Simulation summary

Task: estimate the SCAN+rVV10 result for carbon ditelluride (CTe2) in Pa-3, cubic.
Answer: electron effective mass 1.97 electron masses

Task: estimate the r2SCAN meta-GGA result for TiNiZn5 in P4/mmm, tetragonal (under biaxial strain of +2.4% in the (001) plane).
Answer: volume 14.7 Å³ per atom

Q: What does HSE06 hybrid DFT give for RuAl4Ni5 in P3m1, trigonal (remark: doubtful: it includes the strain energy of another functional's geometry)?
A: The formation energy is -0.11 eV per atom.

Task: estimate the HSE06+D3 result for selenium monosulfide (SeS) in P1, triclinic (at 1.5 GPa).
Answer: electron effective mass 0.74 electron masses

Q: What does DFT (PBEsol) give for KB2AsO6 in R-3, rhombohedral?
A: The bulk modulus is 72 GPa.

Q: What does N12 give for Ta6W5Nb in Immm (-1.5% biaxial strain in the (001) plane)?
A: The density of states within about 0.4 eV of the Fermi level is 0.869 states/eV per atom.

Task: estimate the PET-OMat-S (machine-learned potential) result for Li3AgLu4Se8 in P-3m1, trigonal.
Answer: volume 22.9 Å³ per atom

In the lab, C12H8N2O4 (P-1) at ambient pressure shows a volume of 9.78 Å³/atom (298 K, diffraction).
Task: estimate the r2SCAN+D3(BJ) result for C12H8N2O4 in P-1 (at 1 GPa).
Answer: volume 8.7 Å³ per atom

Q: What does SevenNet-0 (machine-learned potential) give for Mo3CrAl2C2 in P3m1, trigonal?
A: The volume is 12.8 Å³ per atom.

Task: estimate the MACE-MPA-0+D3(BJ) (machine-learned potential) result for InGa3Al4As8 in R3m, rhombohedral.
Answer: elastic constant C44 27.81 GPa, Poisson's ratio (Hill average) 0.315, Vickers hardness (empirical estimate) 4.981 GPa, longitudinal speed of sound in a polycrystal 5.168 km/s, transverse speed of sound in a polycrystal 2.687 km/s and elastic Debye temperature 312.9 K

Experimentally, C (diamond, Fd-3m) has a smallest direct gap of 7.5 eV (approximate).
Q: What does DFT-LDA give for C in Ia-3?
A: The calculated smallest direct gap is 2.590 eV.

Q: What does DFT (PBEsol) give for Ag4TeO4S in P213 (at 10 GPa)?
A: The volume is 14.2 Å³ per atom.

Task: estimate the PBEsol+DMFT result for MnAu4Mg3 in I4/mmm, tetragonal.
Answer: largest lasting moment of a d shell in the paramagnet 3.691 μB and largest instantaneous moment of a d shell 3.784 μB

Q: What does EAM (force field) give for B2 PdAl in Pm-3m, cubic (under biaxial strain of +0.8% in the (001) plane)?
A: The volume is 15.7 Å³ per atom.

Q: What does EV93 give for KLiZnTe2 in I-4m2, tetragonal?
A: The electron effective mass is 0.23 electron masses.

Q: What does r2SCAN+D3(BJ) give for SnTiBr6 in C2/m, monoclinic?
A: The bulk modulus is 20 GPa.

Q: What does DFT (PBEsol) give for Sn2Ge2SeTe3 in Cm, monoclinic (remark: doubtful: the gap is so narrow that the bands may be inverted)?
A: The hole mass (harmonic mean over directions) is 0.098 m_e.

Q: What does MEAM (force field) give for Fe7Al in I4/mmm, tetragonal (remark: without LO-TO splitting)?
A: The highest zone-center phonon is 333 cm⁻¹.

Task: estimate the SCAN+rVV10 result for Li2MgI4 in Cmmm, orthorhombic.
Answer: volume 29.9 Å³ per atom

Task: estimate the DFT (PBEsol) result for CdHg3Zn4S8 in P3m1, trigonal.
Answer: bulk modulus 67 GPa

Q: What does r2SCAN meta-GGA give for PbZn4Se5 in I4/mmm, tetragonal?
A: The density of states within about 0.2 eV of the Fermi level is 0.133 states/eV per atom.

Task: estimate the HSE06 hybrid DFT result for SrCa2N2 in P-3m1, trigonal.
Answer: volume 18.6 Å³ per atom

Q: What does DFT (PBEsol) give for Pb5Sn2S7 in Immm, orthorhombic?
A: The formation energy is -0.52 eV per atom.

Task: estimate the r2SCAN meta-GGA result for VMnCo6 in P-6m2, hexagonal (remark: without LO-TO splitting).
Answer: highest zone-center phonon 319 cm⁻¹

Task: estimate the DFT (PBEsol) result for Cs2PbCl5Br in I4mm, tetragonal.
Answer: lowest optical phonon at the zone centre (negative if imaginary) 36.42 cm⁻¹

Q: What does SevenNet-0 (machine-learned potential) give for NbCo2Cu3Al2 in P3m1, trigonal?
A: The bulk modulus is 160 GPa.

Task: estimate the LAK result for Ba4Hf3O10 in I4/mmm, tetragonal.
Answer: calculated smallest direct gap 4.416 eV

Q: What does SevenNet-l3i5 (machine-learned potential) give for MoPd3Rh5 in Imm2, orthorhombic?
A: The volume is 14.8 Å³ per atom.

Q: What does mBEEF give for Ti8Ir3Cu5 in P4mm, tetragonal (in the Ti8Co3Cu5 lattice)?
A: The density of states within about 0.4 eV of the Fermi level is 0.791 states/eV per atom.

Task: estimate the DFT (PBEsol) result for Ru2CuAl6 in C2/c.
Answer: volume 16.3 Å³ per atom

Experiment gives unstrained WO3 (P21/c) a band gap of 2.6 eV.
Task: estimate the B3LYP result for tetragonal tungsten trioxide in P4/ncc, tetragonal (under uniaxial strain of +3.6% in the [100] direction, other dimensions fixed).
Answer: calculated band gap 1.96 eV

Task: estimate the HSE06 hybrid DFT result for Pb2CdS2Se in Imm2, orthorhombic (strained +1.5% in shear between [001] and [100]).
Answer: electron effective mass 0.19 electron masses